First-principles data

| Formula | Space group | System | Method | Result | experiment |
|---|---|---|---|---|---|
| MgZnAl4O8 | F-43m | +0.75% biaxial strain in the (111) plane | CHGNet 0.3.0 (machine-learned potential) | energy difference ΔE with respect to the unstrained lattice 1.147 meV atom⁻¹; average of the two in-plane principal stresses (tension taken as positive) 2.403 GPa | - |
| Ca2PbBr6 | P-3m1 | - | SevenNet-0 (machine-learned potential) | Voigt–Reuss–Hill shear modulus 8.76 GPa; aggregate Young's modulus Y (VRH) 24.08 GPa; C11 43.46 GPa; C12 23.19 GPa; C13 29.46 GPa; C33 37.65 GPa | - |
| HfCo6Ge4Si2 | P-6m2 | +1% biaxial strain in the (11-20) plane | DFT (PBEsol) | average volume per atom 12.5 Å³ per atom | - |
| Ni2B | I4/mcm | +1% biaxial strain in the (110) plane | PET-OMat-S (machine-learned potential) | average volume per atom 8.8 Å³ per atom | unstrained Ni2B (I4/mcm): volume = 8.82 Å³/atom (diffraction) |